Task: estimate the r2SCAN meta-GGA result for Cu2GaGdO7Sr2 in Ima2.
Answer: shear modulus of elasticity 63.2 GPa, Young modulus 162 GPa, Poisson coefficient 0.29, theoretical density 6.28 g/cc, bulk modulus (K) 125 GPa and A^U 0.18

Task: estimate the r2SCAN+rVV10 result for bismuth zinc titanate in Cm.
Answer: shear modulus of elasticity 37.5 GPa, Young modulus 97.5 GPa, Poisson coefficient 0.30, theoretical density 7.69 g/cc, bulk modulus (K) 69.6 GPa and A^U 1.9

Task: estimate the r2SCAN meta-GGA result for NiPd2Cu6 in C2/m.
Answer: shear modulus of elasticity 58.2 GPa, Young modulus 157 GPa, Poisson coefficient 0.35, theoretical density 9.90 g/cc, bulk modulus (K) 171 GPa and A^U 1.5

Task: estimate the r2SCAN+rVV10 result for C6H4ClOTl in I-4.
Answer: shear modulus of elasticity 4.2 GPa, Young modulus 11.4 GPa, Poisson coefficient 0.35, theoretical density 3.21 g/cc, bulk modulus (K) 12.7 GPa and A^U 1.7

Q: What does r2SCAN+U give for CoCuO7V2 in P1?
A: The shear modulus of elasticity is 36.6 GPa, the Young modulus is 97.5 GPa, the Poisson coefficient is 0.33, the theoretical density is 4.26 g/cc, the bulk modulus (K) is 81.1 GPa and the A^U is 1.6.

Q: What does r2SCAN meta-GGA give for Ge2P2S6 in P21/c?
A: The shear modulus of elasticity is 13.4 GPa, the Young modulus is 32.9 GPa, the Poisson coefficient is 0.23, the theoretical density is 2.87 g/cc, the bulk modulus (K) is 17.4 GPa and the A^U is 3.6.

Task: estimate the r2SCAN meta-GGA result for MgNi3Zn2 in P4/mmm.
Answer: shear modulus of elasticity 65.1 GPa, Young modulus 169 GPa, Poisson coefficient 0.29, theoretical density 7.48 g/cc, bulk modulus (K) 136 GPa and A^U 2.1

Q: What does r2SCAN+rVV10 give for digallium trisulfide in I41md?
A: The shear modulus of elasticity is 21.8 GPa, the Young modulus is 54.1 GPa, the Poisson coefficient is 0.24, the theoretical density is 3.28 g/cc, the bulk modulus (K) is 34.2 GPa and the A^U is 1.4.
Measurements on Ga2S3 (Cc) find a bulk modulus of 49 GPa (powder, high-pressure X-ray diffraction data of Lai et al.). Measurements on Ga2S3 (monoclinic, Cc) find a density of 3.7 g/cm³ (298 K).